First-principles data

monoclinic SbGaTe₃ in P2₁/m; HSE06+D3(BJ); compression modulus 39 GPa
MgPb2S2Se in I4/mmm, at 8 GPa; DFT (PBEsol); calculated Eg^dir 0.856 eV
rhombohedral Na₂BaSnBr₆ in R3; DFT (PBEsol); polycrystalline shear modulus in the Voigt-Reuss-Hill approximation 5.35 GPa; aggregate Young's modulus Y (VRH) 14.54 GPa; elastic modulus C11 24.83 GPa; elastic modulus C12 15.69 GPa; elastic modulus C13 13.59 GPa
orthorhombic NbW₂VC₄ in Cmm2; r²SCAN+SOC; cell volume per atom 10.4 Å³/atom
hexagonal SrMgAl₄ in P6/mmm, at the lattice parameters of SrMgGa₄; DFT (PBEsol); N(E) within ~0.2 eV of EF 0.452 states/eV per atom; intraband plasma frequency ωp (isotropic average) 6.178 eV; basal-plane Drude plasma energy ħω_p 6.725 eV; intraband plasma frequency ωp (E ∥ c) 4.904 eV; ⟨ρλ⟩ (orientational average) 11.22 10⁻¹⁶ Ω m²; ρ0λ within the basal plane 9.750 10⁻¹⁶ Ω m²
trigonal CaLa₃Al₈ in P3m1; DFT (PBEsol); heat of formation -0.44 eV atom⁻¹
3R-CuGaO₂; PET-OMat-S+D3(BJ) (machine-learned potential); cell volume per atom 11.1 Å³/atom; vs experiment: volume 11.32 Å³/atom (diffraction)
InAlSe2 in C2/c; r2SCAN meta-GGA; heat of formation -0.81 eV atom⁻¹
monoclinic CaPN in P2₁/m; DFT (PBEsol); compression modulus 77 GPa
NbRu2In in Fm-3m; DFT (PBEsol) (remark: doubtful); electron-phonon coupling strength λ 0.065; electron mean free path at 300 K 34.10 nm
Sc2PbSnO6 in R-3; PET-MAD-S 1.6 (machine-learned potential) (remark: without LO-TO splitting); highest optical phonon frequency at Γ 692 cm^-1
SiPdGe in P-62m; HISS; calculated band gap Eg 0.00 eV
rhombohedral Zn₂Sc₃InO₈ in R3̄m; WC (remark: doubtful); hole effective mass mh* harmonically averaged over directions 1.613 mₑ
orthorhombic MnPt₅ in Cmmm, (010) biaxial strain, ε = +2%; SCAN+rVV10; calculated band gap Eg 0.00 eV
epsilon1-Cu₃Ge in Pmmn, (001) biaxial strain, ε = -1.5%; HSE06 hybrid DFT; N(E) within ~0.2 eV of EF 0.220 states/eV per atom; strain energy 3.352 meV atom⁻¹; mean in-plane stress σ∥ (positive = tensile) -2.852 GPa
tetragonal ordered Rb₀.₅K₁.₅S in P4̄m2; DFT (PBEsol); cell volume per atom 33.9 Å³/atom
rhombohedral Ag₂YInI₆ in R3; r2SCAN meta-GGA; cell volume per atom 38.0 Å³/atom
AlB2-type TiB₂ in P6/mmm, uniaxial strain ε = -0.75% along [112̄0]; HSE06 hybrid DFT (remark: without LO-TO splitting); highest optical phonon frequency at Γ 944 cm^-1
tetragonal Sr₂LuAgF₈ in I4/mmm; MS0; heat of formation -3.51 eV atom⁻¹
rhombohedral Bi₂S₂Se in R3̄m, uniaxial strain ε = +0.8% along [11̄00]; r²SCAN+D3(BJ); length of lattice vector c 28.32 Å; crystallographic density Dx 6.862 g/cm3; mean NN distance 2.799 Å; shortest center-to-vertex distance in the S coordination polyhedron 2.732 Å; longest center-to-vertex distance in the S coordination polyhedron 2.740 Å; avg. transverse strain εT -0.269 %
monoclinic Ca₂CN₂I₂ in C2/m; DFT (PBEsol); compression modulus 16 GPa
tetragonal Si₃MoRu₂ in P4/mmm; r²SCAN+SOC; cell volume per atom 12.8 Å³/atom
InAuZrCl6 in P3m1; r2SCAN meta-GGA; heat of formation -1.37 eV atom⁻¹
tetragonal AuCu₄ in I4/m; PET-OMat-S (machine-learned potential); elastic modulus C44 57.52 GPa; Poisson's ratio (Hill) 0.387; polycrystalline P-wave velocity 4.026 km/s; polycrystalline transverse sound velocity 1.730 km/s; Debye characteristic temperature from elastic data 246.9 K
rhombohedral MgAl₂SnO₆ in R3, (0001) biaxial strain, ε = +1.5%; DFT (PBEsol); minimum optical phonon frequency ω_min at the Γ point (imaginary modes negative) 211.1 cm^-1; one-third of the trace of the high-frequency dielectric tensor 3.776; mean long-wavelength refractive index 1.943; ne − no -0.054
tetragonal Ti₂IrPtGe₂ in P4̄m2; r2SCAN meta-GGA; cell volume per atom 17.5 Å³/atom
TiNb2Si2 in P4/mbm; r²SCAN+rVV10; heat of formation -0.83 eV atom⁻¹
trigonal SrCdO₂ in P3₁21; HSE06 hybrid DFT; calculated band gap Eg 2.85 eV
tetragonal ordered Sn₀.₅Ge₀.₅O₂ in I4̄m2, +2% biaxial strain parallel to (001), zero out-of-plane strain; PET-OMAD-S (machine-learned potential); strain energy 10.41 meV atom⁻¹; mean in-plane stress σ∥ (positive = tensile) 6.462 GPa
rhombohedral Ga₇Sb₅As₂ in R3m; GAM; calculated band gap Eg 0.00 eV
L12 Ni₃Ge, (111) biaxial strain, ε = -3%; HSE06 hybrid DFT; cell volume per atom 10.6 Å³/atom
tetragonal LaBi₂O₄Br in P4/mmm, uniaxial strain ε = -1.6% along [100]; vdW-DF3-opt1; strain energy 1.680 meV atom⁻¹; σ_uniaxial (tensile > 0) -1.807 GPa